{"formula": "RbPb2Cl5", "sg": "P21/c", "xc": "B3LYP", "volume [A^3/atom]": 35.0}
{"formula": "Sr2Bi2O5", "sg": "Pnma", "xc": "r²SCAN0", "volume [A^3/atom]": 18.7}
{"formula": "Heusler Ni2TiGa", "observed": "volume 12.71 Å³/atom (diffraction)", "xc": "vdW-DF3-opt2", "volume [A^3/atom]": 12.5}
{"formula": "D023 ZrAl3", "sg": "I4/mmm", "observed": "volume 17.34 Å³/atom (diffraction)", "xc": "PET-OMATPES (a learned potential that was trained on r²SCAN), at its own relaxed structure and not DFT's", "volume [A^3/atom]": 17.2}